1. anti-Ruddlesden–Popper Ca4As2O: evGW0@r2SCAN computed band-gap energy 2.56 eV
2. VRuCoSi3 (Pmm2): r2SCAN+rVV10 computed band-gap energy 0.00 eV
3. Be8CoIrAl2 (P-4m2), -1% strain applied along the [100] axis: PET-OMAD-S (machine-learned potential) cell volume per atom 9.0 Å³ per atom
4. Cd5OSe4 (I-4m2): DFT (r2SCAN) electron effective mass m* 0.08 mₑ
5. zinc-blende BeS, biaxial ε_∥ = -0.75%, (111) plane: WC electron effective mass m* 0.36 mₑ
6. AgGaTe2 (I-42d): GLLB-SC hole effective mass (harmonic mean over directions) 0.145 mₑ
7. Li5HF4 (R-3m): hybrid DFT (HSE06) computed band-gap energy 6.51 eV
8. Ba2LaTaO6 (R-3): AM05 electron effective mass m* 0.81 mₑ
9. Zr6PdSe2 (P-62m), at 5 GPa: DFT (r2SCAN) DOS near E_F (about ±0.2 eV) 0.499 states/eV per atom
10. Ge3Sn4C3 (R3m), at 5 GPa: DFT (r2SCAN) DOS near E_F (about ±0.2 eV) 0.263 states/eV per atom
11. B6NP4As (P3m1), at 2.5 GPa: DFT-PBEsol computed minimum vertical band gap 0.179 eV
12. MoSbF6 (R-3), on the lattice of MoBiF6: hybrid DFT (HSE06) magnetic moment 0.38 μB per atom
13. Sr2Sc2O5 (P4/mmm): hybrid DFT (HSE06) computed band-gap energy 3.50 eV
14. K2TiN2 (P-3m1), biaxial ε_∥ = +1.2%, (0001) plane: DFT (r2SCAN) strain along the (0001) plane normal -0.220 %
15. TiSn3S6Se2 (R-3m): TASK absorption edge at α = 10 μm⁻¹ 1.787 eV, optical reflectance for 589 nm light 26.97 %, refractive index n (λ = 589 nm) 3.012, 589 nm extinction coefficient 0.632, refractive index n (λ = 193 nm) 2.338, 193 nm extinction coefficient 1.566
16. ZrMn6GaSi5 (P-6m2): DFT (r2SCAN) (remark: doubtful: it includes the strain energy of another functional's geometry) formation energy from the elements -0.39 eV atom⁻¹
17. TaMoRuCo4Rh (Amm2), +1.5% strain applied along the [100] axis: hybrid DFT (HSE06) computed band-gap energy 0.00 eV
18. Nb3Co4Ge4 (Immm): PET-OMat-S (machine-learned potential) lowest optical-branch frequency at the BZ center (negative for an imaginary mode) 50.23 cm^-1
19. BaSrPd2Rh4In8 (P2/m): DFT-PBEsol DOS near E_F (about ±0.4 eV) 0.509 states/eV per atom, Voigt–Reuss–Hill shear modulus 30.61 GPa, aggregate Young's modulus Y (VRH) 80.33 GPa, isotropic Poisson ratio (VRH) 0.312, isotropic aggregate V_P 3.642 km/s, speed of sound (shear waves, polycrystal) 1.904 km/s
20. Sn2Pb3Si3 (Amm2), biaxial ε_∥ = -0.75%, (001) plane: hybrid DFT (HSE06) (remark: doubtful: the k-mesh, or the interpolation on it, may be too coarse) DOS near E_F (about ±0.2 eV) 0.086 states/eV per atom
21. NbRu2Zn (Fm-3m): SCAN cell volume per atom 14.4 Å³ per atom
22. Al2SbAsS6Se2 (P1): PET-MAD-S 1.6 (machine-learned potential) bulk modulus B_0 21 GPa
23. HfTiO4 (Cmmm): DFT-PBEsol bulk modulus B_0 230 GPa; vs experiment: HfTiO4 (columbite-type (alpha-PbO2), disordered cations, Pbcn): bulk modulus 147 GPa (ceramic, 300 K, high-pressure x-ray diffraction)
24. CrFe2Te4 (C2/m): DFT-PBEsol computed band-gap energy 0.00 eV